Crystal; Space group; Case; Functional; Remark; Result; experimental value
(001)-oriented RuNi5 surface; Pmmn; t_film = 10.0 Å; r²SCAN; -; "average DOS within approximately ±0.2 eV of the Fermi level 0.819 states/eV per atom; DOS spin polarization near EF -65.13 %; largest single-site spin moment (m_max) 2.108 Bohr magnetons"; -
eta-TiNi3; P63/mmc; (0001) surface, 18.5 Å film; PBEsol; -; calculated electronic band gap 0.0 eV; -
Hf3IrAl3Si2; P-62m; -; PBEsol; -; "average DOS within approximately ±0.2 eV of the Fermi level 0.613 states/eV per atom; polycrystalline shear modulus in the Voigt-Reuss-Hill approximation 66.97 GPa; aggregate Young's modulus Y (VRH) 175.6 GPa; elastic tensor component C11 214.6 GPa; elastic tensor component C12 119.3 GPa; elastic tensor component C13 118.1 GPa"; -
(100)-oriented Ba2ThAg2Se5 surface; C2/m; t_film = 19.0 Å; r²SCAN+D3(BJ); -; conduction band minimum below the vacuum level 3.0 eV; -
ordered Al0.5In0.5VO4; C2/m; -; PBEsol; -; ε(0) 9; -
β-PtO2; Pnnm; Al atom occupying a Pt lattice site (Al_{Pt}), sublattice concentration 1/8; r²SCAN; doubtful; "net spin magnetic moment per cell 0.218 Bohr magnetons; largest single-site spin moment (m_max) 0.018 Bohr magnetons"; -
(10-10)-oriented FeB2 surface; P63/mmc; t_film = 9.6 Å; AM05; -; "average DOS within approximately ±0.2 eV of the Fermi level 0.406 states/eV per atom; DOS spin polarization near EF -5.25 %; largest single-site spin moment (m_max) 0.858 Bohr magnetons"; -
(11-20)-oriented ordered AlAs0.5Sb0.5 surface; P3m1; t_film = 8.3 Å; vdW-DF3-opt1; -; valence band maximum below the vacuum level 5.3 eV; -
(11-20)-oriented CaAg2S2 surface; P-3m1; t_film = 8.3 Å; PBEsol; -; surface energy 0.7 J m⁻²; -
CsBF4; Pnma; -; HISS; -; calculated smallest valence-to-conduction band gap at the same k-point 10.96 eV; -
Mg4Zn3; P6/mmm; Cd atom occupying a Mg lattice site (Cd_{Mg}) (14-fold site), sublattice concentration 1/24; vdW-DF-C09; -; average DOS within approximately ±0.4 eV of the Fermi level 0.308 states/eV per atom; -
(110)-oriented Zr2RuPd surface; P4/mmm; t_film = 6.8 Å; r²SCAN; -; surface energy 1.6 J m⁻²; -
(100)-oriented Ca4Pd2N surface; I4/mmm; t_film = 4.7 Å; HSE06; -; work function 2.6 eV; -
TiMo2; P-3m1; -; PBEsol; -; frequency of the lowest Γ-point optical mode (negative values denote imaginary frequencies) 194.6 cm^-1; -
HfNbSn2S8; Pm; -; r²SCAN+D3(BJ); -; average DOS within approximately ±0.4 eV of the Fermi level 0.265 states/eV per atom; -
SrSc2TiO6; Pmn21; Na substituting for Sr, 1 in 4; HSE06; -; energy of substitution 4.3 eV; -
TeAsCl; P63mc; two-dimensional (2D) nanosheet, number of layers: 2; r²SCAN+rVV10; doubtful; valence band maximum below the vacuum level 7.2 eV; -
(010)-oriented M'-type GdTaO4 surface; -; t_film = 16.4 Å; HSE06; doubtful: the k-points may have missed a band edge, or a crossing of bands; calculated electronic band gap 5.7 eV; -
MgFe6Ge4; -; (0001)-oriented slab, ~13 Å thick, indexed on the ordered crystal's axes; HSE06; -; magnetic moment per atom 1.4 μB per atom; -
FeIrRhPd; P4mm; -; PBEsol; -; "average DOS within approximately ±0.4 eV of the Fermi level 1.167 states/eV per atom; largest single-site spin moment (m_max) 2.561 Bohr magnetons"; -
ScCoCuIn; F-43m; -; PBEsol; -; bulk modulus K 124 GPa; -
(010)-oriented ScAsTe surface; Pnma; t_film = 9.7 Å; r²SCAN; -; surface energy 1.0 J m⁻²; -
(10-10)-oriented Mg6In2Ga surface; P-62m; t_film = 6.9 Å; PBEsol; -; work function 4.0 eV; -
alpha-PbO2-type SnO2; Pbcn; -; HSE06; -; calculated electronic band gap 3.2 eV; SnO2 (Pbcn): band gap = 3.74 eV (film, optical transmission)
CdHgTe2; Pm; In substituting for Hg (site 1 of 3), 1 in 6; SevenNet-0+D3(BJ) (machine-learned potential); -; energy of substitution -0.4 eV; -
(010)-oriented AlCu surface; P21/m; t_film = 6.0 Å; HSE06; -; average DOS within approximately ±0.2 eV of the Fermi level 0.270 states/eV per atom; -
Zr2N; P-3m1; -; LDA; -; "average DOS within approximately ±0.2 eV of the Fermi level 1.030 states/eV per atom; average band velocity magnitude at EF 2.531 10⁵ m/s"; -
Ru5Pt; P-62m; -; HSE06; -; average DOS within approximately ±0.4 eV of the Fermi level 0.723 states/eV per atom; -
(100)-oriented HfNb5C4 surface; C2/m; t_film = 13.2 Å; r²SCAN+SOC; -; work function 4.2 eV; -
Sb6Se6Te2S; Cm; -; HSE06+D3; -; "mean Te–neighbor distance (3 nearest neighbors) 2.958 Å; mean S–neighbor distance (3 nearest neighbors) 2.636 Å"; -
Ti4C2SnPb; P2/m; -; PBEsol; -; average volume per atom 15 Å^3/atom; -
(001)-oriented Ag4Zn surface; C2/m; t_film = 9.0 Å; r²SCAN; -; work function 4.1 eV; -